{"compound": "WSi", "system": "(101)-oriented film, ca. 11 Å thick, outermost silicon exchanged for germanium", "method": "DFT-PBEsol", "density of states within about 0.2 eV of the Fermi level [states/eV per atom]": 0.374}
{"compound": "MgRuCoSi", "space_group": "F-43m, No. 216", "system": "(110) slab, film thickness 8.2 Å", "method": "HISS", "calculated band gap [eV]": 0.00}
{"compound": "GaB4As2P2Sb", "space_group": "P1", "method": "PET-OMAD-S (machine-learned potential)", "formation energy [eV per atom]": -0.07}
{"compound": "Sc2TeSe", "space_group": "P-6m2, No. 187", "system": "(11-20) slab, film thickness 5.8 Å", "method": "v2-sregTM", "density of states within about 0.2 eV of the Fermi level [states/eV per atom]": 0.810}
{"compound": "Zr4CoGa", "space_group": "P4/mcc", "system": "(110) surface, 9.2 Å film", "method": "r2SCAN+rVV10", "density of states within about 0.2 eV of the Fermi level [states/eV per atom]": 1.065}
{"compound": "K2IrBr6", "space_group": "Fm-3m, No. 225", "system": "(111) slab, film thickness 17.6 Å", "method": "DFT-HSE06", "remark": "doubtful: it includes the strain energy of another functional's geometry", "surface energy [J/m²]": 0.06}
{"compound": "Cd3ZnS4", "space_group": "P3m1", "system": "Mn substituting for Zn (site 1 of 2), 1 in 6", "method": "r2SCAN+rVV10", "net spin moment of the cell [μB]": 5, "largest spin moment on one atom [μB]": 4.410}
{"compound": "KPF6", "space_group": "R-3, No. 148", "system": "O atom occupying a F lattice site (OF), 16.7% O-doped", "method": "DFT-r2SCAN", "net spin moment of the cell [μB]": 1, "largest spin moment on one atom [μB]": 0.747}
{"compound": "LaZr2Sn", "space_group": "Cmcm, No. 63", "system": "(001) slab, film thickness 6.6 Å", "method": "HISS", "work function [eV]": 3.41}
{"compound": "MgLaSn", "space_group": "I4/mmm, No. 139", "system": "(001) slab, film thickness 8.2 Å", "method": "r2SCAN+SOC", "work function [eV]": 2.72}
{"compound": "AgSn", "space_group": "I4/m", "system": "(100) surface, 15.9 Å film", "method": "DFT (LDA)", "remark": "doubtful: it includes the strain energy of another functional's geometry", "surface energy [J/m²]": 0.84}
{"compound": "YInSe3", "space_group": "R3m", "system": "sheet, 1 layer", "method": "rev-vdW-DF2", "remark": "doubtful", "electron affinity [eV]": 4.70}
{"compound": "MgPdCuO4", "space_group": "Imma", "system": "neutral Mg-on-Pd antisite, 28-atom cell", "method": "DFT-PBEsol", "net spin moment of the cell [μB]": 2.055, "largest spin moment on one atom [μB]": 0.316}
{"compound": "CdSnO3", "space_group": "P21/m, No. 11", "system": "(010) slab, film thickness 11.4 Å", "method": "DFT-PBEsol", "ionization potential [eV]": 6.02}
{"compound": "Mg3N2", "space_group": "P63/mmc, No. 194", "system": "S atom occupying a N lattice site (SN) (5-fold site), sublattice concentration 1/28", "method": "DFT-r2SCAN", "lattice constant a [Å]": 3.487, "lattice constant c [Å]": 12.24, "mean distance from the doped site to its 5 nearest neighbours [Å]": 2.337, "change in volume per atom [%]": 3.004}
{"compound": "MnZrO3", "space_group": "R3c, No. 161", "system": "neutral Mn vacancy (VMn), pure-element reservoirs, 40-atom supercell", "method": "DFT-r2SCAN", "remark": "doubtful: two programs disagree under PBEsol", "formation energy [eV]": 2.57}
{"compound": "NbRu2RhAl2", "space_group": "P4mm", "system": "(110) surface, 4.3 Å film", "method": "DFT-r2SCAN", "density of states within about 0.2 eV of the Fermi level [states/eV per atom]": 0.809}
{"compound": "Pt", "space_group": "I4/mmm, No. 139", "system": "(110) slab, film thickness 7.1 Å", "method": "DFT-r2SCAN", "calculated band gap [eV]": 0.00, "experimental value": "bulk Pt (Fm-3m): band gap 0 eV (a metal, no gap)"}
{"compound": "U2N2Te", "space_group": "I4/mmm", "method": "SevenNet-l3i5 (machine-learned potential)", "volume [Å³ per atom]": 19.0, "experimental value": "volume 19.73 Å³/atom (diffraction)"}
{"compound": "SrAu2AgZn2", "space_group": "P-3m1, No. 164", "system": "neutral Au on the Ag site (AuAg), pure-element reservoirs, 36-atom supercell", "method": "r2SCAN+D3(BJ)-ATM", "remark": "doubtful: it includes the strain energy of another functional's geometry", "formation energy [eV]": -0.23}
{"compound": "Ga2Al3PAs4", "space_group": "R3m, No. 160", "system": "neutral Al on the P site (AlP), pure-element reservoirs, 70-atom supercell", "method": "DFT-PBEsol", "formation energy [eV]": 2.93}
{"compound": "RuAsSe", "space_group": "P21, No. 4", "method": "DFT (LDA)", "mean electron effective mass [electron masses]": 0.67}
{"compound": "Sr2PtIn6", "space_group": "P-3m1, No. 164", "system": "(10-10) slab, film thickness 5.7 Å", "method": "HSEsol", "remark": "doubtful", "density of states within about 0.2 eV of the Fermi level [states/eV per atom]": 0.375}
{"compound": "Pb4SnSe2Te3", "space_group": "Imm2, No. 44", "system": "(010) slab, film thickness 9.5 Å", "method": "HISS", "remark": "doubtful: it includes the strain energy of another functional's geometry", "surface energy [J/m²]": 0.20}
{"compound": "Ca2Cu4ZnGe3", "space_group": "P-4m2, No. 115", "system": "Al atom occupying a Zn lattice site (AlZn), sublattice concentration 1/4", "method": "DFT-PBEsol", "density of states within about 0.4 eV of the Fermi level [states/eV per atom]": 0.386}
{"compound": "Nb2AlMo", "space_group": "Fm-3m", "method": "DFT-PBEsol", "density of states within about 0.4 eV of the Fermi level [states/eV per atom]": 0.883}
{"compound": "Cs2Tl3Br5", "space_group": "C2/m", "method": "DFT-HSE06", "lattice constant a [Å]": 17.53, "lattice constant b [Å]": 4.877, "lattice constant c [Å]": 12.57}
{"compound": "CaMg3C4O12", "space_group": "R32, No. 155", "system": "P atom occupying an O lattice site (PO) (site 2 of 3), sublattice concentration 1/24", "method": "DFT-HSE06", "substitution energy [eV]": 6.91}
{"compound": "Y2RhAl4Ge2", "space_group": "I4/mmm", "system": "(100) surface, 8.3 Å film", "method": "N12", "density of states within about 0.2 eV of the Fermi level [states/eV per atom]": 0.524}
{"compound": "Co6Fe3Al2In", "space_group": "Immm, No. 71", "method": "DFT-PBEsol", "formation energy [eV per atom]": -0.20}
{"compound": "Sn2GeSi", "space_group": "I212121, No. 24", "system": "Bi atom occupying a Sn lattice site (BiSn) (next to 2 Ge and 2 Sn), sublattice concentration 1/16", "method": "SCAN+rVV10", "remark": "doubtful: it includes the strain energy of another functional's geometry", "substitution energy [eV]": 0.58}
{"compound": "Zr6N2O", "space_group": "Pnnm, No. 58", "method": "DFT-r2SCAN", "density of states within about 0.4 eV of the Fermi level [states/eV per atom]": 0.635}